Q: What does PBEsol give for PbLaScO4 [I4mm]?
A: The unit-cell edge length a is 3.914 Å, the c-axis length is 13.29 Å, the ρ is 7.420 g/cm3, the average nearest-neighbour interatomic distance is 2.132 Å, the d_min(Pb–first shell) is 2.151 Å and the distance from lead to the furthest atom in its first coordination sphere is 2.151 Å.

Q: What does PBEsol give for TiMnO3-I (+2% [0001] uniaxial strain)?
A: The unit-cell edge length a is 5.063 Å, the c-axis length is 14.42 Å, the ρ is 4.693 g/cm3, the average nearest-neighbour interatomic distance is 1.926 Å, the d_min(Mn–first shell) is 2.074 Å and the distance from manganese to the furthest atom in its first coordination sphere is 2.224 Å.
Experimentally, unstrained TiMnO3 (hexagonal, R-3) has a density of 4.55 g/cm³ (298 K). Experimentally, unstrained TiMnO3 (ilmenite, R-3) has a = 5.136, c = 14.279 Å (ceramic, 300 K, hexagonal setting, powder XRD).